DFT results

r²SCAN gives MoSnPtTe6 (Cm) an average DOS within approximately ±0.2 eV of the Fermi level of 0.611 states/eV per atom.
WC gives Co2AuCuN (#123) (remark: not the ground state) an average DOS within approximately ±0.4 eV of the Fermi level of 1.208 states/eV per atom, a largest on-site spin moment of 0.490 Bohr magnetons, a magnetocrystalline anisotropy energy (positive for an easy axis) of 0.041 meV per atom, a magnetocrystalline anisotropy energy density (positive for an easy axis) of 0.598 MJ/m³ and a local orbital moment on the most magnetic species of 0.050 Bohr magnetons.
r²SCAN predicts that FeSbO4 (#109) (ISPIN = 1) (remark: doubtful) has a ΔE relative to the FM-initialized calculation of 665.6 meV per Fe atom.
GGA-PBEsol predicts that SrPb2Se3 (#71) has an εs of 52.3.
r²SCAN gives BiGa2AlN4 (#40) a direction-averaged hole mass mh (harmonic mean) of 0.895 mₑ and an energy relative to the ordered I-4 structure of 1.672 meV per atom.
r²SCAN+D3(BJ)-ATM gives Sr4Te3 (#166) (uniaxially strained by -1.6% along [1-100]) a calculated band gap Eg of 0.00 eV.
PBEsol+SOC predicts that Ti2MnIr2CoAl2 (#115) has a calculated band gap Eg of 0.00 eV.
DFT-LDA gives Sc2TeS (R3m) (-1% biaxial strain in the (10-10) plane) (remark: doubtful: the k-mesh, or the interpolation on it, may be too coarse) an average DOS within approximately ±0.2 eV of the Fermi level of 0.229 states/eV per atom and a mean carrier speed at the Fermi energy of 2.671 10⁵ m/s.
r²SCAN gives Ba3SrPd2O6 (#5) (remark: doubtful) a direction-averaged hole mass mh (harmonic mean) of 1.974 mₑ.
DFT-LDA predicts that La4Au3Zn (#25) (remark: doubtful: it includes the strain energy of another functional's geometry) has a heat of formation of -0.64 eV per atom.
HSE06@PBE gives In3Ga2AlP6 (#6) (+6.75% shear deformation between [010] and [100]) a calculated direct band gap of 1.647 eV.
rVV10 predicts that TaWV2Se8 (#44) (moments aligned ferromagnetically) has an average DOS within approximately ±0.4 eV of the Fermi level of 0.473 states/eV per atom, a spin polarization around the Fermi energy of -16.32 % and a largest on-site spin moment of 0.959 Bohr magnetons.
GGA-PBEsol gives Co6BSnPb (P42/mmc) a cell volume per atom of 11.8 Å3/atom.
mBEEF gives Ta2FeSi2 (#127) a cell volume per atom of 13.8 Å3/atom.
LDA (VWN) gives SrMgPd2Hg (#119) (using the SrMgPd2Zn cell parameters) an average DOS within approximately ±0.2 eV of the Fermi level of 0.356 states/eV per atom.
PET-OMat-S (machine-learned potential) predicts that B7NSb6 (I-4m2) (remark: without LO-TO splitting) has a highest optical phonon frequency at Γ of 688 cm⁻¹.
As measured, RuAl (Pm-3m) has a band gap of 0 eV (metallic, no gap). AM05 gives CsCl-type RuAl a calculated band gap Eg of 0.00 eV.
DD-RSH-CAM gives Pb2ZnO2Cl2 (#12) ((001) plane strained biaxially by +3%) a calculated band gap Eg of 4.08 eV.
r²SCAN predicts that Hf3Ti3Ni4Zn2 (I4mm) (I4mm order with 44% unlike pairs) has an average DOS within approximately ±0.4 eV of the Fermi level of 1.032 states/eV per atom and an energy difference ΔE with respect to the I4/mmm arrangement having 100% dissimilar-atom pairs of 1.175 meV per atom.
r²SCAN predicts that Ni10HgAu (#12) (+4.5% shear deformation between [010] and [100]) has a calculated band gap Eg of 0.00 eV.
PET-MAD-S 1.6 (machine-learned potential) predicts that CaY2Au2AgIn3 (#44) has a cell volume per atom of 23.1 Å3/atom.
In the lab, unstrained La2NiO4 (phase not stated) shows an ordered moment of 1.68 μB (for Ni, neutron diffraction). r²SCAN predicts that La2NiO4 (#139) (+3.6% shear deformation between [100] and [001]) (remark: not the ground state) has an average DOS within approximately ±0.2 eV of the Fermi level of 0.035 states/eV per atom, a spin polarization around the Fermi energy of 37.94 %, a largest on-site spin moment of 1.658 Bohr magnetons, an energy relative to the unstrained structure of 3.962 meV per atom and a shear stress τ of 2.626 GPa.
PBEsol+DMFT gives Ni4In2SnSb (Pm) a largest persistent d-electron local moment in the paramagnet of 0.048 Bohr magnetons, a maximum instantaneous local moment of a d shell of 0.958 Bohr magnetons and a m*/m_band of 1.228.
HSE gives PtVGeSi (#99) (remark: doubtful: it includes the strain energy of another functional's geometry) a heat of formation of -0.34 eV per atom.
r²SCAN gives Co2B3 (#194) an average DOS within approximately ±0.2 eV of the Fermi level of 0.439 states/eV per atom, a Hill-averaged shear modulus GH of 112.0 GPa, an E_VRH of 296.1 GPa, an elastic constant C11 of 328.9 GPa, an elastic constant C12 of 229.3 GPa and an elastic constant C13 of 204.2 GPa.
PET-OMat-S (machine-learned potential) predicts that HfNb2Si2C5 (#156) has a lowest optical phonon frequency at Γ (imaginary shown as negative) of 47.37 cm⁻¹.
PET-OMat-S+D3(BJ) (machine-learned potential) gives BaScAuTe3 (Cmcm) a bulk modulus B0 of 42 GPa.
PET-MAD-S 1.6 (machine-learned potential) predicts that Hf4ZrN4 (#87) has a lowest optical phonon frequency at Γ (imaginary shown as negative) of 122.5 cm⁻¹.
r²SCAN gives Zn4TaNbO9 (P3c1) a me* of 0.70 mₑ.
r²SCAN predicts that PdSiTe (#29) (+3% (100) biaxial strain, out-of-plane dimension fixed) has an energy relative to the unstrained structure of 24.19 meV per atom and an average in-plane normal stress (+ tensile, − compressive) of 5.752 GPa.
r²SCAN predicts that CaLaGaSn (#38) has a mass per unit volume of 5.182 g/cm³, a ⟨dNN⟩ of 3.014 Å, a cell length a of 4.357 Å, a b lattice parameter of 4.734 Å, a unit cell dimension c of 11.42 Å and a mean distance between the tin site and the 2 closest atoms of 2.798 Å.
MACE-MPA-0 (machine-learned potential) predicts that AlB2-type NbB2 ((10-10) plane strained biaxially by +1.2%) has a cell volume per atom of 9.7 Å3/atom.